Simulation summary

PdAu<sub>3</sub>In (space group P3m1) | PET-OMat-S (machine-learned potential) | V/N 20.3 Å3/atom
SrGeTeS<sub>6</sub> (space group P312) | DFT (r2SCAN) | V/N 25.0 Å3/atom
WC-type vanadium mononitride, ε_[1-100] = +1%, uniaxial | DFT-LDA | V/N 8.2 Å3/atom; vs measured: unstrained VN (Fm-3m): volume = 8.82 Å³/atom (293 K, diffraction)
Ga<sub>3</sub>PSb<sub>2</sub> (space group P3m1), external pressure of 1.5 GPa | DFT (PBE) | V/N 26.1 Å3/atom
PdAu<sub>2</sub>In<sub>3</sub> (space group Cmmm) | DFT (PBEsol) | V/N 21.0 Å3/atom
InGaAsBi (space group Pmm2) | WC | V/N 30.5 Å3/atom
TaMo<sub>2</sub>CN<sub>2</sub> (space group Cm), +0.8% biaxial strain parallel to (100) | PET-OMat-S (machine-learned potential) | V/N 10.7 Å3/atom
SnSiO<sub>4</sub> (space group Cmmm), Pm-ordered, unlike-pair fraction 67% | rigid-ion Morse (force field) | V/N 10.1 Å3/atom
GaAl<sub>3</sub>As<sub>4</sub> (space group Pmm2) | DFT (r2SCAN) | V/N 22.2 Å3/atom
Nb<sub>2</sub>V<sub>2</sub>CN<sub>3</sub> (space group Imm2), ε_[001] = +3%, uniaxial | DFT (r2SCAN) | V/N 10.1 Å3/atom
FeNiB2 (space group Amm2), -1.2% biaxial strain in the (001) plane | MACE-MPA-0 (machine-learned potential) | V/N 7.7 Å3/atom
Nb (niobium metal) (space group Im-3m), external pressure of 9 GPa | MACE-MPA-0 (machine-learned potential) | V/N 17.4 Å3/atom; vs measured: Nb (Im-3m) at ambient pressure: volume = 18.07 Å³/atom (diffraction)